Computed values

MgNi₂Si₂ [#63]; DFT-r2SCAN; density of states within about 0.4 eV of the Fermi level 0.325 states/eV per atom
Ca₂ZnSb₂ [#12], -1% biaxial strain in the (010) plane; DFT-r2SCAN; longest distance from Zn to its first shell of neighbours 3.115 Å; strain normal to the (010) plane 0.583 %
Cd₄SSe₂Te [#123]; PET-MAD-S 1.6 (machine-learned potential); bulk modulus 60 GPa
KCoAu3C6N6 [P312]; DFT (LDA) (remark: doubtful: the run may have ended in a false, metastable or unconverged electronic or spin state); density of states within about 0.4 eV of the Fermi level 0.166 states/eV per atom; spin polarisation near the Fermi level 98.56 %; largest spin moment on one atom 0.835 μB
Cu₄IrNiAl₆ [#99], on the lattice of Ru4IrNiAl6; r2SCAN+rVV10; density of states within about 0.4 eV of the Fermi level 0.248 states/eV per atom
anti-B-sesquioxide-type Mg3N2 [C2/m]; DFT-r2SCAN; volume 11 Å³ per atom
Sc7BiO4Se8 [I4mm]; DFT-r2SCAN; density 5.107 g/cm³; mean distance to the nearest neighbour 2.385 Å; lattice constant a 5.359 Å; lattice constant c 27.61 Å; mean distance from the Se site to its first shell of neighbours 2.720 Å
Co₃PtCu₄ [#10], +1.6% biaxial strain in the (001) plane; DFT-r2SCAN; longest distance from Pt to its first shell of neighbours 2.684 Å; strain normal to the (001) plane -2.567 %
Ta2O5 [Cmmm]; DFT-HSE06; calculated band gap 3.7 eV [measured: Ta2O5 (phase not stated): band gap = 3.9 eV]
BaAsO₃ [#225]; DFT-r2SCAN; mean electron mass 0.25 electron masses
C₂N₄O₄S₃ [#15], at 1.5 GPa; HSE06+D3; calculated smallest direct gap 2.649 eV; hole mass (harmonic mean over directions) 2.499 m_e
In₅AlP₅Bi [#156]; DFT-HSE06; density of states within about 0.4 eV of the Fermi level 0.085 states/eV per atom
cubic Laves phase YCo₂ [#227], -0.8% biaxial strain in the (111) plane; PBEsol+DMFT; calculated band gap 0.0 eV [measured: unstrained YCo2 (Fd-3m): band gap = 0 eV (a metal, no gap)]
Heusler MnCo₂Sn, +1.5% biaxial strain in the (111) plane; DFT-r2SCAN; density of states within about 0.2 eV of the Fermi level 0.496 states/eV per atom; mean Fermi velocity 4.440 10⁵ m/s; spin polarisation near the Fermi level 3.08 %; largest spin moment on one atom 3.504 μB; energy relative to the unstrained cell 6.665 meV/atom; mean in-plane stress, positive in tension 5.277 GPa [measured: unstrained MnCo2Sn (L2_1, Fm-3m): ordered moment = 3.6 μB (for Mn)]
ordered Mg₀.₈₇₅Cd₀.₁₂₅O [#166], on the lattice of Mg7ZnO8; DFT-PBEsol; mean electron mass 0.65 electron masses
SrPd₄O₈ [#166]; AM05; density of states within about 0.4 eV of the Fermi level 0.805 states/eV per atom
TbCuAs₂ [#129], -0.75% biaxial strain in the (001) plane; DFT-PBEsol; density of states within about 0.2 eV of the Fermi level 1.986 states/eV per atom; spin polarisation near the Fermi level -87.59 %; largest spin moment on one atom 5.920 μB; energy relative to the unstrained cell 1.187 meV/atom; mean in-plane stress, positive in tension -1.413 GPa
Hf2Nb2WC5 [R3m], at 6 GPa; DFT-PBEsol; density of states within about 0.4 eV of the Fermi level 0.288 states/eV per atom
half-Heusler HfNiSn; DFT-HSE06; calculated band gap 0.5 eV [measured: band gap = 0.22 eV (half-Heusler, approximate, undoped)]
Rb2Sb2SSe3 [P1]; DFT-r2SCAN; bulk modulus 14 GPa
wurtzite-derived Mg₂PN₃, +1.5% uniaxial strain along [001]; RS-DDH; onset of strong absorption (10 per μm) 7.007 eV; reflectance at 589 nm 9.880 %; refractive index at 589 nm 1.917; extinction coefficient at 589 nm 0.000; refractive index at 193 nm 2.333; extinction coefficient at 193 nm 0.002
CSi₅ [#155]; PBEsol0; calculated smallest direct gap 2.278 eV
CoNi₄Ru₂Al₄ [#156], +1.5% shear strain between [11-20] and [1-100]; DFT-HSE06; density of states within about 0.4 eV of the Fermi level 0.278 states/eV per atom; spin polarisation near the Fermi level -3.86 %; largest spin moment on one atom 1.598 μB
TiCo₃ [#225]; DFT (LDA); energy of formation -0.2 eV per atom